| Crystal | Space group | Case | Method | Remark | Result | experimental value |
|---|---|---|---|---|---|---|
| 2H-SiC | P63mc | Fe substituting for Si, 1 in 18 | DFT-r2SCAN | - | theoretical widest gap in the density of states around E_F 0.625 eV; theoretical occupied-unoccupied gap 0.000 eV | undoped SiC (2H, P63mc): band gap 3.33 eV (indirect, exciton gap) |
| RbBiF6 | R-3, rhombohedral | with +2% equibiaxial strain applied parallel to (0001) | DFT-PBEsol | - | theoretical widest gap in the density of states around E_F 5.035 eV; theoretical occupied-unoccupied gap 2.775 eV | - |
| In2AlP2As | P3m1, trigonal | - | r2SCANh | - | theoretical widest gap in the density of states around E_F 1.638 eV; theoretical occupied-unoccupied gap 1.638 eV | - |
| Ga5AlAs6 | P2 | - | DFT-PBE | - | theoretical widest gap in the density of states around E_F 0.395 eV; theoretical occupied-unoccupied gap 0.395 eV | - |
| Mg3CdZn2O6 | Cm, monoclinic | neutral Zn monovacancy (V_Zn) (site 1 of 2), periodic cell with 36 atoms | PBEsol+D3(BJ) | - | theoretical widest gap in the density of states around E_F 1.419 eV; theoretical occupied-unoccupied gap 0.048 eV | - |
| WO3 | Pm-3m, cubic | N replacing O (N_O), 1-in-24 replacement | PBE0 | - | theoretical widest gap in the density of states around E_F 0.935 eV; theoretical occupied-unoccupied gap 0.000 eV; M_tot per cell 1 Bohr magnetons; maximum atom-resolved spin moment 0.605 Bohr magnetons | undoped WO3 (phase not stated): band gap 2.6 eV (direct) |
| B3 MgSe | - | I replacing Se (I_Se), I doping level: 12.5% | PBE0 | doubtful: the moment doesn't fit the electron count, so bands are partly filled on this k-mesh | theoretical widest gap in the density of states around E_F 2.074 eV; theoretical occupied-unoccupied gap 0.000 eV; M_tot per cell 0.750 Bohr magnetons; maximum atom-resolved spin moment 0.019 Bohr magnetons | undoped MgSe (zinc blende, F-43m): band gap 4.05 eV (300 K) |
| geikielite (MgTiO3) | - | N replacing O (N_O), N doping level: 16.7% | DFT-PBE | - | theoretical widest gap in the density of states around E_F 1.891 eV; theoretical occupied-unoccupied gap 0.780 eV | undoped MgTiO3 (R-3): band gap 3.7 eV (298 K) |
| CsI3 | Pnma, orthorhombic | - | DFT (LDA) | doubtful | theoretical widest gap in the density of states around E_F 1.785 eV | band gap 1.79 eV (single crystal) |
| BaSrTi2O6 | Cm, monoclinic | - | DFT-PBEsol | - | theoretical widest gap in the density of states around E_F 2.116 eV; theoretical occupied-unoccupied gap 2.116 eV | Ba0.5Sr0.5TiO3 (alloy, Pm-3m): optical gap 3.05 eV (film, spin-coated at 5500 rpm on Si, annealed at 850 C, Tauc plot from reflectance) |
| InGaZnO4 | Imma | - | PBE0@PBE | - | theoretical widest gap in the density of states around E_F 4.047 eV; theoretical occupied-unoccupied gap 4.047 eV | InGaZnO4 (phase not stated): band gap 3.4 eV |
| HfSi5C6 | Pm, monoclinic | - | DFT-PBE | - | theoretical widest gap in the density of states around E_F 1.216 eV; theoretical occupied-unoccupied gap 1.216 eV | - |
| WMoS2Se2 | P-6m2, hexagonal | Cr replacing Mo (Cr_Mo), 1-in-4 replacement | DFT (LDA) | doubtful | theoretical widest gap in the density of states around E_F 0.291 eV; theoretical occupied-unoccupied gap 0.291 eV | WMoS2Se2 (alloy, P63/mmc): optical gap 1.74 eV (nanostructure, UV-Vis absorbance) |
| LiF2H | R-3m, rhombohedral | - | DFT-HSE06 | - | theoretical widest gap in the density of states around E_F 10.35 eV; theoretical occupied-unoccupied gap 10.35 eV | - |
| SnSSe | P3m1, trigonal | neutral O at an interstitial site (O_i), periodic cell with 24 atoms | revPBE+D3(BJ) | - | theoretical widest gap in the density of states around E_F 0.388 eV; theoretical occupied-unoccupied gap 0.388 eV | SnSSe (alloy, P-3m1): band gap 1.59 eV (nanostructure, diffuse reflectance) |
| Sc2GaAlO6 | R3, rhombohedral | Zn replacing Ga (Zn_Ga), 1-in-4 replacement | DFT-PBEsol | - | theoretical widest gap in the density of states around E_F 4.109 eV; theoretical occupied-unoccupied gap 0.000 eV | - |
| SrPbTi2O6 | P4mm, tetragonal | Ta replacing Ti (Ta_Ti), Ta doping level: 25% | MS2 | doubtful: the moment doesn't fit the electron count, so bands are partly filled on this k-mesh | theoretical widest gap in the density of states around E_F 2.037 eV; theoretical occupied-unoccupied gap 0.000 eV | Pb0.5Sr0.5TiO3 (alloy): optical gap 3.55 eV (film) |
| Ge3Si3N8 | Imm2, orthorhombic | Sb replacing Ge (Sb_Ge) (6-fold site), 1-in-6 replacement | DFT-r2SCAN | - | theoretical widest gap in the density of states around E_F 2.416 eV; theoretical occupied-unoccupied gap 0.000 eV | - |
| Si | - | - | DFT-r2SCAN | - | theoretical widest gap in the density of states around E_F 0.804 eV; theoretical occupied-unoccupied gap 0.804 eV | band gap 1.1 eV (bulk) |
| Cd4SSeTe2 | R3m, rhombohedral | - | r2SCAN0 | - | theoretical widest gap in the density of states around E_F 1.792 eV; theoretical occupied-unoccupied gap 1.792 eV | - |
| Mg2CdZn3O6 | R3, rhombohedral | - | DFT-PBE | - | theoretical widest gap in the density of states around E_F 1.263 eV; theoretical occupied-unoccupied gap 1.263 eV | - |
| LaAlO3 | Imma | Bi substituting for La, 1 in 8 | HSE06@PBE | - | theoretical widest gap in the density of states around E_F 5.916 eV; theoretical occupied-unoccupied gap 5.916 eV | undoped LaAlO3 (phase not stated): band gap 5.8 eV |
| GaAlN2 | Pmn2_1, orthorhombic | - | DFT-HSE06 | - | theoretical widest gap in the density of states around E_F 4.279 eV; theoretical occupied-unoccupied gap 4.279 eV | - |
| Cd6SSe5 | P3m1, trigonal | neutral S on the Se site (S_Se) (site 4 of 5), periodic cell with 36 atoms | DFT-PBE | - | theoretical widest gap in the density of states around E_F 0.573 eV; theoretical occupied-unoccupied gap 0.573 eV | - |
| Ba2As2Se5 | P2_1, monoclinic | - | HSE06@PBE | - | theoretical widest gap in the density of states around E_F 1.676 eV; theoretical occupied-unoccupied gap 1.676 eV | band gap 1.45 eV (monoclinic Ba2As2Se5 type, powder, diffuse reflectance) |
| AlGa3O6 | R3, rhombohedral | - | HSE06@PBE | - | theoretical widest gap in the density of states around E_F 5.107 eV; theoretical occupied-unoccupied gap 5.107 eV | Al0.5Ga1.5O3 (alloy, monoclinic beta, C2/m): band gap 5.15 eV (film, XPS energy loss onset) |
| SnGeSe4 | I-4, tetragonal | Ga replacing Sn (Ga_Sn), 1-in-5 doping, with +1.5% equibiaxial strain parallel to (001) | DFT-PBE | - | theoretical widest gap in the density of states around E_F 1.423 eV; theoretical occupied-unoccupied gap 0.000 eV | - |
| Sc2H3P3O9 | P6_3/m, hexagonal | neutral Sc monovacancy (V_Sc), periodic cell with 34 atoms | r2SCAN0 | - | theoretical widest gap in the density of states around E_F 4.691 eV; theoretical occupied-unoccupied gap 2.772 eV; M_tot per cell 3 Bohr magnetons; maximum atom-resolved spin moment 0.559 Bohr magnetons | - |
| Bi2Te3 | - | Br substituting for Te (3-fold site) in a sheet, 16.7% Br | WC | - | theoretical widest gap in the density of states around E_F 0.619 eV; theoretical occupied-unoccupied gap 0.000 eV | - |
| α-PbO2-type GeO2 | - | H replacing O (H_O), 1-in-16 replacement | DFT-r2SCAN | - | theoretical widest gap in the density of states around E_F 2.686 eV; theoretical occupied-unoccupied gap 0.000 eV | undoped GeO2 (rutile, P42/mnm): band gap 4.68 eV |
| MgCd4SSe4 | Imm2 | - | DFT-PBE | - | theoretical widest gap in the density of states around E_F 0.928 eV; theoretical occupied-unoccupied gap 0.928 eV | - |
| Rh2O3(II)-type In2O3 | - | - | optB88-vdW | - | theoretical widest gap in the density of states around E_F 1.030 eV; theoretical occupied-unoccupied gap 1.030 eV | In2O3 (Ia-3): band gap 2.7 eV |